Computed values

Formula, Symmetry, System, Theory, Remark, Result, experimental value
ZrSn₃S₂Se₆, P3m1, -, DFT-LDA, doubtful: it includes the strain energy of another functional's geometry, formation energy -0.65 eV per atom, -
Y4Sb2Se3, P-43m, -, r²SCAN, -, density 4.235 g/cm³; mean distance to the nearest neighbour 2.888 Å; lattice constant a 6.895 Å; mean distance from the Se site to its 4 nearest neighbours 2.931 Å, -
TaNbAl₆, C2/m, pressure: 8 GPa, DFT-LDA, -, volume 14.4 Å³ per atom, -
monoclinic zirconium dioxide, -, -, HSE, -, calculated band gap 5.23 eV, band gap = 5.5 eV
Mo₅Ge₃, I4/mcm, -, GGA-PBEsol, -, lattice constant a 9.799 Å; lattice constant c 4.940 Å; density 9.770 g/cm³; mean distance to the nearest neighbour 2.545 Å, "a = 9.837, c = 4.973 Å (W5Si3 type)"
Na₂HCl, R3̄m, +1% equibiaxial strain in (0001), GGA-PBEsol, -, "energy relative to the unstrained cell 0.471 meV/atom; mean in-plane stress, positive in tension 0.472 GPa", -
zinc arsenide (Zn₃As₂), Pn3̄m, pressure: 1.5 GPa, LAK, -, volume 20.4 Å³ per atom, Zn3As2 (Pn-3m) at ambient pressure: volume = 19.61 Å³/atom (diffraction)
LaAlGa₂S₆, P4/mmm, -, GGA-PBEsol, -, density of states within about 0.2 eV of the Fermi level 0.641 states/eV per atom, -
W₂MoTe₂SSe₃, -, "two-dimensional (2D) nanosheet, -0.75% equibiaxial in-plane strain", GGA-PBEsol, doubtful, mean electron effective mass 0.62 electron masses, -
NaAgGeS₃, P2₁, -, r2SCAN+D3(BJ), -, mean electron effective mass 0.32 electron masses, -
magnesium titanate (MgTiO₃), C2/m, +1% equibiaxial strain in (001), GGA-PBE, -, "hole mass (harmonic mean over directions) 2.824 m_e; energy relative to the unstrained cell 0.935 meV/atom; mean in-plane stress, positive in tension 1.586 GPa", -
Sr₂ZrSnO₆, I4/m, +0.8% axial strain in the [001] direction, GGA-PBEsol, -, lattice constant a 5.707 Å; lattice constant c 8.324 Å; density 5.894 g/cm³; mean distance to the nearest neighbour 2.173 Å; shortest distance from Sn to its first shell of neighbours 2.058 Å; longest distance from Sn to its first shell of neighbours 2.076 Å, -
AuInAsCl, P3m1, -, rev-vdW-DF2, -, density of states within about 0.2 eV of the Fermi level 0.469 states/eV per atom, -
ThSbS, P4/nmm, -, SevenNet-0 (machine-learned potential), without LO-TO splitting, highest zone-center phonon frequency 252 cm⁻¹, -
Sc, Im-3m, -, r²SCAN, -, bulk modulus 55 GPa, "Sc (α, hcp, P63/mmc): bulk modulus = 56.7 GPa (300 K)"
stishovite (silica), P4₂/mnm, +2.4% [100]/[001] shear strain, HSE06@PBE, -, calculated band gap 7.83 eV, "unstrained SiO2 (P42/mnm): optical gap = 8.75 eV (single crystal, 290 K, optical absorption threshold)"
Mo6CoAg, Pm-3, -, SevenNet-l3i5 (machine-learned potential), -, volume 15.4 Å³ per atom, -
Lu₂RuFeSi₂, P4̄m2, -, LDA (VWN), -, density of states within about 0.2 eV of the Fermi level 0.733 states/eV per atom, -
PdCo₃, Cmmm, -, MACE-MPA-0 (machine-learned potential), -, volume 12.2 Å³ per atom, -
InAlO₃, P6₃/mmc, +1% equibiaxial strain in (101̄0), HSE06@PBE, -, calculated band gap 3.67 eV, -
Hf3VS8, P2/m, -, PBE+D3(BJ), -, formation energy -1.47 eV per atom, -
Pb₂SeTe, R3̄m, -, GGA-PBE, -, volume 33.0 Å³ per atom, -
Mg2ZnO3, I4/mmm, -1.6% uniaxial strain along [100], GGA-PBEsol, -, lowest optical phonon at the zone centre (negative if imaginary) 160.9 cm⁻¹, -
Ga3V3N8, P-6, -, SevenNet-0 (machine-learned potential), -, elastic constant C44 19.85 GPa, -